Q: What does PET-OMat-S (machine-learned potential) give for Fe2Co2PtNi (space group Amm2) (-1.2% biaxial strain in the (010) plane)?
A: The average volume per atom is 11.9 Å³/atom.

Task: estimate the PBEsol result for VNbO<sub>5</sub> (space group Cm, No. 8) (under biaxial strain of +0.8% in the (001) plane).
Answer: average volume per atom 13.1 Å³/atom

Task: estimate the LDA result for wüstite (ferrous oxide) (under biaxial strain of -2% in the (001) plane).
Answer: average volume per atom 9.0 Å³/atom
Measurements on unstrained FeO (Fm-3m) find a volume of 10.12 Å³/atom (298 K, diffraction).

Task: estimate the MACE-MPA-0 (machine-learned potential) result for CoCd<sub>2</sub>MgO<sub>4</sub> (space group P3m1, No. 156) (remark: not the ground state).
Answer: average volume per atom 14.5 Å³/atom

Task: estimate the PBE result for TaZn2 (space group Fd-3m).
Answer: average volume per atom 14.9 Å³/atom

Q: What does PBEsol give for ThSbTe (space group P4/nmm)?
A: The average volume per atom is 28.9 Å³/atom.

Q: What does PET-OMat-S (machine-learned potential) give for NiIrGe<sub>2</sub> (space group Pmn2<sub>1</sub>, No. 31) (under biaxial strain of -1% in the (001) plane)?
A: The average volume per atom is 14.9 Å³/atom.

Task: estimate the PBE result for CdPbTe<sub>2</sub> (space group P3m1, No. 156).
Answer: average volume per atom 41.6 Å³/atom

Task: estimate the PBEsol result for VTiCa<sub>2</sub>O<sub>6</sub> (space group P4/mmm, No. 123) (remark: doubtful).
Answer: average volume per atom 11.0 Å³/atom

Q: What does PBE give for matlockite (PbFCl) (uniaxial [001] strain of -3%)?
A: The average volume per atom is 21.1 Å³/atom.
Experiment gives unstrained PbFCl (P4/nmm) a volume of 20.40 Å³/atom (diffraction).

Task: estimate the PBEsol result for AlInScN<sub>3</sub> (space group P3m1, No. 156).
Answer: average volume per atom 10.7 Å³/atom

Q: What does PET-OMat-S (machine-learned potential) give for ordered Sc<sub>0.5</sub>Al<sub>0.5</sub>N (space group R-3m, No. 166)?
A: The average volume per atom is 10.0 Å³/atom.

Q: What does PBEsol give for AlFe<sub>3</sub>Si (space group Pm-3m, No. 221)?
A: The average volume per atom is 14.0 Å³/atom.

Q: What does PBE give for NiCoFe<sub>2</sub>B<sub>4</sub> (space group Pm, No. 6) (under biaxial strain of +1% in the (001) plane)?
A: The average volume per atom is 7.9 Å³/atom.

Q: What does SevenNet-l3i5 (machine-learned potential) give for AlIn<sub>5</sub>N<sub>6</sub> (space group Cm, No. 8) (P = 5 GPa)?
A: The average volume per atom is 14.6 Å³/atom.

Q: What does PET-OMat-S (machine-learned potential) give for silver(I) carbonate (space group C2/c, No. 15)?
A: The average volume per atom is 14.7 Å³/atom.
When Ag2CO3 (P21/m) is measured, the volume is 12.57 Å³/atom (diffraction).